Computed values

Crystal  Space group  Case  Functional  Result  observed
HgZnO2  R-3m  (10-10) biaxial strain, ε∥ = -2.4%, ε⊥ = 0  r2SCAN  calculated direct gap Eg,dir 1.322 eV  -
Ga2AlAs3  Cmc2_1  ordered, space group Cmc21, 56% unlike pairs  r2SCAN  calculated direct gap Eg,dir 1.349 eV  -
CsTlCu2Br4  I222  -  PBEsol  calculated direct gap Eg,dir 2.730 eV  -
BiSF  P6_3mc  -  rSCAN  calculated direct gap Eg,dir 2.217 eV  -
PdO2F2  P-1  -  HSE06  calculated direct gap Eg,dir 2.105 eV  -
Sr2SeI2  P-3m1  -  HSE06+D3(BJ)  calculated direct gap Eg,dir 4.389 eV; median of the optical transition energies 7.680 eV  -
CdZn5O6  P3m1  same cell size and shape as CuZn5O6  LAK  calculated direct gap Eg,dir 0.712 eV  -
HgAl2Po4  I-4  -  HSE12s  calculated direct gap Eg,dir 0.886 eV  -
Ba2SrWS6  C2/m  -  evGW@r²SCAN  calculated direct gap Eg,dir 1.475 eV  -
stannite Cu2HgGeS4  I-42m  -2% (100) biaxial strain  HSE12+SOC  calculated direct gap Eg,dir 1.558 eV; elastic strain energy 4.208 meV per atom; direction-averaged in-plane stress σip (positive for tension) -1.691 GPa  unstrained Cu2HgGeS4 (high-temperature orthorhombic, Pmn21): band gap = 1.6 eV
Sr2ScAuO6  Fm-3m  at a pressure of 6 GPa  PBEsol0  calculated direct gap Eg,dir 4.114 eV  -
PbSnO3  P4/mbm  -  LC-ωPBE  calculated direct gap Eg,dir 8.653 eV  PbSnO3 (Fd-3m): band gap = 2.8 eV (powder, UV-vis diffuse reflectance)
Al8C2S7O  Cm  -1.5% (010) biaxial strain  DD-RSH-CAM  calculated direct gap Eg,dir 3.610 eV  -
C7H3ClN2O2  P-1  +0.75% (001) biaxial strain  DD-RSH-CAM  calculated direct gap Eg,dir 5.843 eV  -
SrPb4Te2Se3  Cm  -  HSE06  calculated direct gap Eg,dir 1.593 eV  -
Li2PtCl6  Fm-3m  -  OFR2  calculated direct gap Eg,dir 1.582 eV  -
NaCdI3  R-3  -2% (0001) biaxial strain  RS-DDH  calculated direct gap Eg,dir 3.885 eV  -
BaAuN  C2/c  -  HSE12s  calculated direct gap Eg,dir 0.792 eV  -
Rn  Im-3m  at a pressure of 1.5 GPa  rVV10  calculated direct gap Eg,dir 4.281 eV  -
C5H8NO3PSe  P2_1/c  -  HSE06+D3  calculated direct gap Eg,dir 3.197 eV  -
HgGe2O5  P-1  -  TPSSh  calculated direct gap Eg,dir 2.369 eV  -
BiMoN3  Ama2  -  RS-DDH  calculated direct gap Eg,dir 1.727 eV  -
ZnCd3TeSe3  R3m  -  r2SCAN  calculated direct gap Eg,dir 1.038 eV  -
IrTeBr  C2/m  -  DSH  calculated direct gap Eg,dir 1.606 eV  -